According to r²SCAN, MAX-phase Mo2GaC (+1.5% uniaxial strain along [11-20]) has a V/N of 13.4 Å³ per atom.

At the r²SCAN level, CsNa2TaSe3S (space group Cm) shows a V/N of 32.2 Å³ per atom.

According to HSE06, Y3NbO7 (space group #63) has a V/N of 13.0 Å³ per atom.

At the GGA-PBEsol level, NbPt (space group #10) shows a V/N of 15.8 Å³ per atom.

At the LDA level, HfFe4Zr (space group F-43m) (-2% uniaxial strain along [001]) (remark: doubtful) shows a V/N of 12.9 Å³ per atom.

According to CHGNet 0.3.0 (machine-learned potential), MAX-phase Zr2InN (+0.5% uniaxial strain along [0001]) has a V/N of 18.0 Å³ per atom.

At the LDA level, C6H2B2Cl2O4 (space group P-1) shows a V/N of 11.8 Å³ per atom. Measurements on it find a volume of 13.04 Å³/atom (100 K, diffraction).

According to r²SCAN, rutile-type silicon(IV) oxide has a V/N of 7.8 Å³ per atom. Experimentally, it has a volume of 7.75 Å³/atom (diffraction).

According to r²SCAN, Li2SiSe3 (space group Cmc21) has a V/N of 23.0 Å³ per atom.

At the MACE-MPA-0 (machine-learned potential) level, SrB2PbO6 (space group #148) shows a V/N of 13.1 Å³ per atom.

According to rVV10, Sb4SSeTe4 (space group #8) has a V/N of 31.5 Å³ per atom.

At the r²SCAN level, LaCe2SnO (space group #123) (remark: doubtful) shows a V/N of 24.8 Å³ per atom.

According to HSE03, Cr3Au (space group #223) has a V/N of 12.6 Å³ per atom.

At the PET-OMat-S (machine-learned potential) level, YRu2Li3 (space group #191) shows a V/N of 16.4 Å³ per atom.

According to r²SCAN, Nb2MoRu4Ag (space group P4/mmm) (-2% biaxial strain in the (001) plane) has a V/N of 15.3 Å³ per atom.

According to SevenNet-0+D3(BJ) (machine-learned potential), C7H7IO4 (space group #2) (remark: doubtful: it relaxed to a cell whose proportions differ from the given one's by over 8%) has a V/N of 11.7 Å³ per atom.

According to PET-MAD-S 1.6 (machine-learned potential), Li3BiTe4 (space group #139) has a V/N of 27.8 Å³ per atom.

At the GGA-PBEsol level, Sr2CuPd3P4 (space group #115) (-1.5% biaxial strain in the (001) plane) shows a V/N of 17.2 Å³ per atom.

According to MACE-MPA-0 (machine-learned potential), VPdSi (space group Pnma) has a V/N of 13.8 Å³ per atom.

At the HSE06 level, V2WSi6 (space group #21) (-2% uniaxial strain along [001]) shows a V/N of 12.6 Å³ per atom.

According to r²SCAN, Ga3Te2Se2 (space group C2/m) has a V/N of 24.2 Å³ per atom.

According to GGA-PBEsol, Rh3NiCu2 (space group P4mm) has a V/N of 12.4 Å³ per atom.

According to rMS-RPBEl, Hf2Co (space group #140) has a V/N of 17.6 Å³ per atom.

According to GGA-PBEsol, Ga2Al4N3As3 (space group #8) has a V/N of 15.9 Å³ per atom.

According to rVV10, C7H5F2NO (space group #4) has a V/N of 9.8 Å³ per atom. As measured, it has a volume of 10.34 Å³/atom (123 K, diffraction).

At the SevenNet-l3i5 (machine-learned potential) level, InSbSeTe2 (space group #5) shows a V/N of 34.7 Å³ per atom.

According to PET-OMAD-S (machine-learned potential), Sn6Pb2TeSe7 (space group I4/mmm) has a V/N of 27.6 Å³ per atom.

At the MACE-MPA-0+D3(BJ) (machine-learned potential) level, tetrabromogermane (space group #15) (at 8 GPa) shows a V/N of 25.1 Å³ per atom. Experiment gives GeBr4 (P21/c) at ambient pressure a volume of 34.68 Å³/atom (93 K, diffraction).

At the GGA-PBEsol level, In3Ga4P6As (space group #8) (-0.75% biaxial strain in the (100) plane) shows a V/N of 22.4 Å³ per atom.

At the r²SCAN level, CrCu2ZnN (space group P4/mmm) (remark: doubtful) shows a V/N of 11.9 Å³ per atom.

At the PET-OMAD-S (machine-learned potential) level, Mg2Pt4B (space group #65) (at 9 GPa) shows a V/N of 14.0 Å³ per atom.

According to GFN1-xTB (tight binding), Ga4NP3 (space group #156) has a V/N of 20.3 Å³ per atom.